Simulation summary

We ran HSE06+D4 on delafossite AgInO2 (R-3m) (-3.6% biaxial strain in the (10-10) plane, other dimensions held) and found that its calculated band gap is 1.90 eV. As measured, unstrained AgInO2 (3-layer polytype, R-3m) has a band gap of 2.05 eV (powder, diffuse reflectance).
We ran MACE-MPA-0 (machine-learned potential) on Ag₂HgSnSe₄ (I-42m, No. 121) (remark: without LO-TO splitting) and found that its highest zone-center phonon is 192 cm-1.
We ran HSE06@PBE on β-NaS and found that its calculated band gap is 2.26 eV.
When Sc₃RuC₄ (Immm, No. 71) is calculated with DFT-PBEsol, the formation energy is -0.56 eV/atom.
When MoReS₆ (P4/m, No. 83) (external pressure of 2 GPa) is calculated with DFT-PBE, the density of states within about 0.2 eV of the Fermi level is 0.353 states/eV per atom.
When cubic Rb₂Te is calculated with WC, the volume is 50.7 Å³/atom.
When BiPSe₄ (Cmcm, No. 63) is calculated with PBE+D3(BJ) (remark: doubtful: it includes the strain energy of another functional's geometry), the formation energy is -0.02 eV/atom.
When wurtzite GaSb is calculated with DFT-PBE, the volume is 29.9 Å³/atom.
When NbW₃Mo₂ (Amm2, No. 38) is calculated with DFT-PBEsol, the volume is 15.8 Å³/atom.
We ran revPBE on NbVN₂ (P-6, No. 174) (under biaxial strain of +3% in the (0001) plane) and found that its density of states within about 0.4 eV of the Fermi level is 0.212 states/eV per atom.
We ran DFT (LDA) on ordered Mg₀.₅Cd₀.₅S (P3m1, No. 156) and found that its volume is 23.5 Å³/atom.
We ran r2SCAN+rVV10 on B₃N₂Sb (C2/m, No. 12) and found that its calculated band gap is 0.00 eV.
We ran DFT-r2SCAN on RbFeSnO₄ (P31c, No. 159) and found that its magnetic moment is 0.00 μB/atom.
When CaF2-type NiSi₂ is calculated with DFT-PBEsol, the volume is 13.1 Å³/atom. As measured, it has a volume of 13.17 Å³/atom (diffraction).
When Cu₂CoSnS₄ (Fmm2, No. 42) (uniaxially strained by +3% along [010]) is calculated with PBE0, the largest spin moment on one atom is 2.417 μB.
We ran DFT-PBE on NaLaFeTaO₆ (F-43m, No. 216) (external pressure of 6 GPa) and found that its magnetic moment is 0.10 μB/atom.